Calculations on Ti₂MnCo [P4/mmm] with DFT (r2SCAN) (remark: doubtful: it includes the strain energy of another functional's geometry) yield a ΔEf of -0.3 eV/atom.

With DFT (PBE), we obtain for Ca6ZrO8 [Fm-3m] a calculated min. direct gap of 4.063 eV.

Calculations on Sr₆SnPbO₂ [Fm3̄m] with DFT (PBE) yield a V/N of 28 A^3/atom.

Calculations on MgCdTe₂ [R3m] with DFT (PBE) yield an electron band mass of 0.12 mₑ.

With DFT (PBE), we obtain for TaVTe₈ [P422] (+3.6% biaxial strain in the (110) plane, other dimensions held) a mean nearest-neighbour distance of 2.876 angstrom, a min. Te–1NN distance of 2.872 angstrom and a longest Te bond length in the first coordination shell of 3.239 angstrom.

Calculations on Zn₃STe₂ [C222] (+1.2% biaxial strain in the (001) plane) with MACE-MPA-0 (machine-learned potential) yield a V/N of 27 A^3/atom.

Calculations on RuRh [R3̄m] with DFT (PBEsol) yield a V/N of 13 A^3/atom.

With PBE+U, we obtain for Gd₃Pd₄As₄ [Pmmm] a lattice parameter a of 4.040 angstrom, a lattice constant b of 4.279 angstrom and a cell length c of 12.81 angstrom.

With DFT (PBE), we obtain for ZrSiSe₄ [P4̄m2] (at 0.5 GPa) an electronic DOS in a window of about ±0.2 eV centered on the Fermi energy of 0.174 states/eV per atom.

Calculations on HfTaTi₂Si₄ [Pmmm] with LAK yield an electronic DOS in a window of about ±0.2 eV centered on the Fermi energy of 0.510 states/eV per atom.

Calculations on tetragonal PbTiO₃ [P4mm] (+2% biaxial strain in the (001) plane, other dimensions held) with DFT (PBE) yield an energy difference ΔE with respect to the unstrained lattice of 7.698 meV/atom and a direction-averaged in-plane stress σip (positive for tension) of 4.534 GPa.

With DFT (PBEsol), we obtain for MnFePd6 [P4/mmm] (+1.5% biaxial strain in the (001) plane, other dimensions held) an electronic DOS in a window of about ±0.2 eV centered on the Fermi energy of 0.735 states/eV per atom, a spin polarization near the Fermi level of -17.26 %, a maximum local spin moment of 3.845 μB and a direction-averaged in-plane stress σip (positive for tension) of 5.715 GPa.

Calculations on NaLiIr2O4 [P2/m] with WC yield an electron band mass of 1.18 mₑ.

In the lab, RbAuC2N2 (C2/c) shows a volume of 22.07 Å³/atom (diffraction). With PET-OMat-S (machine-learned potential), we obtain for RbAuC2N2 [R-3] a V/N of 28 A^3/atom.

Calculations on Ti2ZrMoC4 [C2/m] with PET-OMat-S (machine-learned potential) yield a ΔEf of -0.7 eV/atom.

Calculations on ZrTi₃O₈ [P4̄m2] (at 16 GPa) with DFT (r2SCAN) (remark: doubtful) yield a harmonic mean of the directional hole effective masses of 1.679 mₑ.